Computed values

YAsO3 [R3m] was studied in DD-PBE0, where its computed energy gap equals 6.6 eV.

Within DD-RSH-CAM, AlB3N4 [P-4m2] (+3% uniaxial strain along [110], other dimensions held) is found to have a computed energy gap of 5.4 eV.

Within PBEsol0, rhombohedral Al8PAs6Sb [R3m, No. 160] is found to have a computed energy gap of 1.6 eV.

tetragonal titanium antimonide (TiSb2) [P4/nmm, No. 129] was studied in HISS, where its computed energy gap equals 0.0 eV.

cubic calcium ruthenium hydride (Ca2RuH6) [Fm-3m, No. 225] was studied in GW (G0W0 from PBE), where its computed energy gap equals 3.9 eV.

Measurements on VAl3 (I4/mmm) at ambient pressure find a band gap of 0 eV (metallic, no gap). Within GW (G0W0 from PBEsol), cubic intermetallic VAl3 [Pm-3m, No. 221] (at a pressure of 12 GPa) is found to have a computed energy gap of 0.0 eV.

monoclinic SrBaTeBr2 [P2/m, No. 10] was studied in HSE06+D3(BJ), where its computed energy gap equals 3.3 eV.

As measured, GdAlO3 (Pnma) has an optical gap of 7.08 eV (host exciton energy). GdAlO3 [R-3c] was studied in r²SCANh, where its computed energy gap equals 6.3 eV.

Within hybrid DFT (HSE06), hexagonal lanthanum copper tin selenide (La3CuSnSe7) [P63, No. 173] is found to have a computed energy gap of 2.3 eV.

tetragonal LuMgNO [P4/mmm, No. 123] (cell parameters taken from MgScNO) was studied in TM, where its computed energy gap equals 0.3 eV.

Within hybrid DFT (HSE06), monoclinic WTeSe4 [P2/m, No. 10] is found to have a computed energy gap of 0.0 eV.

cubic sodium calcium arsenide (NaCaAs) [F-43m, No. 216] (cell parameters taken from NaCaP) was studied in DFT (LDA), where its computed energy gap equals 1.7 eV.

tetragonal intermetallic NiRh4Al5 [P4/m, No. 83] was studied in WC, where its computed energy gap equals 0.0 eV.

Within hybrid DFT (HSE06), rhombohedral strontium zirconium nitride (SrZrN2) [R-3m, No. 166] (+1.2% (0001) biaxial strain) is found to have a computed energy gap of 1.2 eV.

Within r²SCAN+D3(BJ)-ATM, gamma-CuTi [P4/nmm, No. 129] is found to have a computed energy gap of 0.0 eV.

Within DFT (LDA), cubic Sc2GeSe4 [Fd-3m, No. 227] is found to have a computed energy gap of 0.4 eV.

Experimentally, SrCuSeF (P4/nmm) has an optical gap of 2.8 eV (at an unstated temperature, by optical transmission, on a film). Within HLE17, SrCuSeF [P4/nmm] (+2% uniaxial strain along [110], other dimensions held) is found to have a computed energy gap of 2.2 eV.

As measured, unstrained SiO2 (quartz, P3121) has a band gap of 9.0 eV (approximate). monoclinic SiO2 [C2, No. 5] (+1.5% axial strain in the [100] direction) was studied in r²SCAN+D4, where its computed energy gap equals 6.5 eV.

hexagonal Hf4C2SbTe [P-6m2, No. 187] was studied in rev-vdW-DF2, where its computed energy gap equals 0.0 eV.

trigonal intermetallic SrLuPt2Ga2 [P-3m1, No. 164] was studied in AM05, where its computed energy gap equals 0.0 eV.

rhombohedral indium aluminum selenide (InAlSe3) [R32, No. 155] (cell parameters taken from InAlS3) was studied in hybrid DFT (HSE06), where its computed energy gap equals 2.1 eV.

When unstrained HfB2 (P6/mmm) is measured, the band gap is 0 eV (a metal, no gap). AlB2-type HfB2 (+2% axial strain in the [1-100] direction) was studied in hybrid DFT (HSE06), where its computed energy gap equals 0.0 eV.

Within hybrid DFT (HSE06), tetragonal intermetallic CaZn2Al2 [P4/mmm, No. 123] is found to have a computed energy gap of 0.0 eV.

trigonal Cd6TeSe5 [P31m, No. 157] was studied in GLLB-SC, where its computed energy gap equals 1.4 eV.